DFT results

Formula, Symmetry, Case, Method, Remark, Result, measured
Fe₂RhO₆B, "Pm, monoclinic", -, r2SCAN+U, -, formation energy -1.73 eV/atom, -
MoO₂H, "I4/m, tetragonal", -, r2SCAN+U, -, net magnetic moment 0.00 μB/atom, -
CuTaF6, R-3, -, DFT-HSE06, -, computed least direct gap 2.85 eV, -
RbGa3Te4, Pbam, -, r2SCAN+rVV10, -, elongation of the equilibrium shape 1.84; flatness of the equilibrium shape 1.04; share of the equilibrium shape on its main form of face 38 %; mean surface energy of the equilibrium shape 0.30 J/m²; formation energy of a 5 nm particle -0.529 eV per atom; sphericity of the equilibrium shape 0.88, -
TiNb2MoO10, P21/m, -, rev-vdW-DF2, -, formation energy -2.64 eV/atom, -
Ge₃Te₅, "P3̄m1, trigonal", -, DFT-r2SCAN, -, density 6.03 g/cm³; energy above competing phases 104 meV/atom; cohesive energy 2.82 eV/atom; states at Fermi level 0.58 per eV per atom, -
Cr₃N₄, "P3̄m1, trigonal", -, DFT-r2SCAN, -, volume 8.6 Å³/atom, -
Ge₁₇Se₂, "R3̄m, rhombohedral", -, DFT-HSE06, -, computed least direct gap 0.78 eV, -
VInO₂F₄(100) surface, "P2/c, monoclinic", -, "HSE06, as a correction to r2SCAN+rVV10", -, ionisation energy by HSE06 9.43 eV; electron affinity by HSE06 at the most stable face 6.15 eV, -
In₁₄PdGe₆S₂₈(011) surface, "P1̄, triclinic", -, DFT-r2SCAN, -, surface energy 0.23 J/m2, -
SnRu₂LaN, "Cmcm, orthorhombic", He interstitial (Heᵢ), DFT-r2SCAN, -, binding energy of one added He atom -1.63 eV; volume that one added He atom takes up 5.3 Å³; change of the cell's net moment with one He atom added 0.00 μB, -
La2GaAl3, P-6m2, -, DFT-r2SCAN, -, net magnetic moment 0.00 μB/atom, -
Ga₄ScN₅, "R3m, rhombohedral", -, DFT-r2SCAN, -, volume 11.6 Å³/atom, -
HfCu4Ag, F-43m, (110) surface, DFT-r2SCAN, -, surface energy 1.94 J/m2, -
rock-salt manganous oxide, "Fm3̄m, cubic", -, DFT-r2SCAN, -, largest atomic moment 4.17 μB; magnetisation 0.00 T; lead of parallel spins over the best other order -116 meV per magnetic atom, ordered moment = 4.79 μB (for Mn)
PaAgO₃, "R3̄c, rhombohedral", -, DFT-HSE06, -, computed band gap 3.86 eV, -
CaAs2, P21/m, -, r2SCAN+rVV10, -, net magnetic moment 0.00 μB/atom, -
skippenite (Bi2TeSe2), R-3m, -, HSE06+D3, -, computed least direct gap 1.04 eV; computed band gap with spin-orbit coupling 0.11 eV; density 8.07 g/cm³, "density = 7.94 g/cm³ (skippenite, calculated from X-ray cell); Bi2TeSe2 (alloy, R-3m): band gap = 0.25 eV (ARPES at 10-80 K)"
Ga₂PtNi₂La₅Si₃BrF, "P3̄m1, trigonal", -, r2SCAN+rVV10, -, computed band gap 0.00 eV, -
Al₂SbAs, "Pmn2₁, orthorhombic", -, HSEsol, -, computed least direct gap 1.31 eV; computed band gap with spin-orbit coupling 1.22 eV; density 4.08 g/cm³; energy above competing phases 37 meV/atom, -
Ni₄La₂CsAs₄O₂, "I4/mmm, tetragonal", -, DFT-r2SCAN, -, net magnetic moment 0.00 μB/atom, -
TiYSi, "I4/mmm, tetragonal", -, DFT-r2SCAN, -, computed band gap 0.00 eV, -
V₇Nb₇NiAsO₃₂, "P1, triclinic", -, r2SCAN+U, -, formation energy -2.63 eV/atom, -
gamma-brass Zn₈Cu₅(110) surface, -, -, RPBE, relaxed again to a volume 9% larger than its try's, adsorption energy of H by RPBE 0.09 eV; adsorption energy of OH by RPBE 0.06 eV; adsorption energy of H less that of OH by RPBE 0.03 eV, -
Ti3Co2BeO, Fd-3m, -, DFT-r2SCAN, the magnetic order is undecided, net magnetic moment 0.00 μB/atom, -
Pd4ZnIn3, P4/mmm, -, DFT-r2SCAN, -, adsorption energy of CH3 by r2SCAN 1.04 eV, -
Ba₃Si₆O₉N₄(101̄1) surface, "P3, trigonal", -, DFT-r2SCAN, -, surface energy 1.24 J/m2, -
Zn₆IrRu, "Cmcm, orthorhombic", -, DFT-r2SCAN, -, formation energy -0.21 eV/atom, -
rhombohedral Ca3SiO5, R3m, interstitial O, DFT-r2SCAN, -, binding energy of one added O atom -0.24 eV; volume that one added O atom takes up 11.8 Å³; change of the cell's net moment with one O atom added 0.00 μB, -
NiHfB₂O₆, "Pnn2, orthorhombic", -, r2SCAN+U, -, volume 10.4 Å³/atom, -
Cu₂YLaO₂Se₂, "P4mm, tetragonal", -, DFT-r2SCAN, -, density 6.55 g/cm³; energy above competing phases 19 meV/atom; cohesive energy 5.51 eV/atom, -
LaB₃N(211) surface, "I4/mmm, tetragonal", -, DFT-r2SCAN, -, work function 3.81 eV, -